First-principles data

* AuNa2Sb (No. 63), germanium substitutional on antimony, x_Ge = 12.5%: r²SCAN lattice constant a 9.253 Å, lattice constant b 7.636 Å, lattice constant c 5.672 Å, mean distance from the doped site to its 2 nearest neighbours 2.520 Å, change in volume per atom -2.490 %
* RhIrGe4 (No. 70), indium substitutional on germanium, sublattice concentration 1/16: GGA-PBEsol lattice constant a 8.300 Å, lattice constant b 8.377 Å, lattice constant c 11.89 Å, mean distance from the doped site to its 4 nearest neighbours 2.691 Å, change in volume per atom 1.334 %
* Cd4OF6 (P42/nmc), S substituting for F (site 1 of 2), 1 in 24: HSE lattice constant a 7.574 Å, lattice constant c 5.529 Å, mean distance from the doped site to its 4 nearest neighbours 2.521 Å, change in volume per atom 2.483 %
* Zn2SiO4-II, bismuth substitutional on zinc, sublattice concentration 1/8: r²SCAN lattice constant a 7.251 Å, lattice constant c 6.375 Å, mean distance from the doped site to its 4 nearest neighbours 2.316 Å, change in volume per atom 5.751 %
* In5AgLa (No. 123): r²SCAN lattice constant a 4.874 Å, lattice constant c 7.612 Å
* Ba2CdS3 (Pnma), Sc substituting for Ba (10-fold site), 1 in 16: r²SCAN lattice constant a 8.999 Å, lattice constant b 4.413 Å, lattice constant c 17.04 Å, mean distance from the doped site to its 10 nearest neighbours 3.475 Å, change in volume per atom -0.772 %
* Sr2Mn2O5 (Pbam), Ti substituting for Mn, 1 in 8: r²SCAN (remark: not the ground state) lattice constant a 5.535 Å, lattice constant b 10.79 Å, lattice constant c 3.855 Å, mean distance from the doped site to its 5 nearest neighbours 1.906 Å, change in volume per atom 1.224 %
* In3Sc3Y2N8 (No. 35), phosphorus substitutional on nitrogen (next to 1 In, 3 Sc and 2 Y), sublattice concentration 1/16: r²SCAN lattice constant a 6.759 Å, lattice constant b 9.343 Å, lattice constant c 6.707 Å, mean distance from the doped site to its 6 nearest neighbours 2.513 Å, change in volume per atom 4.066 %
* ZnRu2W (No. 225): r²SCAN lattice constant a 6.077 Å, density 13.36 g/cm³, mean distance to the nearest neighbour 2.632 Å, shortest distance between two atoms 2.632 Å
* Mn3Nb2Ge (No. 166), tantalum substitutional on niobium, x_Ta = 6.25%: GGA-PBEsol lattice constant a 4.815 Å, lattice constant c 11.96 Å, mean distance from the doped site to its 16 nearest neighbours 2.866 Å, change in volume per atom 0.012 %
* 2H-NbLiS2 (No. 194): r²SCAN lattice constant a 3.367 Å, lattice constant c 12.90 Å, density 4.298 g/cm³, mean distance to the nearest neighbour 2.514 Å, mean distance from S to its 6 nearest neighbours 2.526 Å; vs measured: a = 3.331, c = 12.9 Å (diffraction)
* RhCuCa3O6 (No. 15): GGA-PBEsol lattice constant a 8.971 Å, lattice constant b 9.175 Å, lattice constant c 6.356 Å
* Ti5Ge2Si (Fmmm), In substituting for Si, 1 in 4: r²SCAN lattice constant a 9.422 Å, lattice constant b 9.422 Å, lattice constant c 11.62 Å, mean distance from the doped site to its 10 nearest neighbours 2.867 Å, change in volume per atom 1.915 %
* W2InLiO8 (No. 15): HSE lattice constant a 9.621 Å, lattice constant b 11.74 Å, lattice constant c 4.937 Å; vs measured: a = 9.581, b = 11.591, c = 4.957 Å (293 K, powder X-ray diffraction, on the paper's own axes)
* Y4SnC2Bi (No. 187): r²SCAN lattice constant a 3.667 Å, lattice constant c 15.56 Å
* InNiCoZr (No. 216): r²SCAN lattice constant a 6.300 Å, density 8.597 g/cm³, mean distance to the nearest neighbour 2.728 Å, mean distance from Zr to its 8 nearest neighbours 2.728 Å
* orthorhombic CuGeO3, ruthenium substitutional on germanium, x_Ru = 12.5%: r2SCAN+rVV10 (remark: not the ground state) lattice constant a 8.173 Å, lattice constant b 2.945 Å, lattice constant c 4.842 Å, mean distance from the doped site to its 4 nearest neighbours 1.881 Å, change in volume per atom 0.051 %
* Hf2MoFe3 (R-3m): r²SCAN (remark: not the ground state) lattice constant a 5.047 Å, lattice constant c 12.55 Å
* SnSr2O4 (No. 64), rhenium substitutional on tin, sublattice concentration 1/4: HSE lattice constant a 5.681 Å, lattice constant b 12.48 Å, lattice constant c 5.785 Å, mean distance from the doped site to its 6 nearest neighbours 2.020 Å, change in volume per atom -1.049 %
* PbTi8O9 (No. 160), widely separated impurity pair: r²SCAN lattice constant a 8.922 Å, lattice constant c 16.96 Å, shortest distance between the two Pb atoms 5.875 Å
* CoTa2 (No. 140), titanium substitutional on tantalum, sublattice concentration 1/16: r²SCAN lattice constant a 6.066 Å, lattice constant c 4.970 Å, mean distance from the doped site to its 15 nearest neighbours 2.959 Å, change in volume per atom -0.356 %
* MoRu4Ni3 (Pmm2), Co substituting for Ru (next to 4 Mo, 4 Ni and 4 Ru), 1 in 16: GGA-PBEsol lattice constant a 2.667 Å, lattice constant b 8.326 Å, lattice constant c 4.484 Å, mean distance from the doped site to its 12 nearest neighbours 2.584 Å, change in volume per atom -0.902 %
* AcFBrI, ultrathin sheet: HSE lattice constant a 4.410 Å, height between the outermost atoms 4.239 Å
* CuRbF3 (No. 65): r²SCAN lattice constant a 8.407 Å, lattice constant b 8.408 Å, lattice constant c 3.951 Å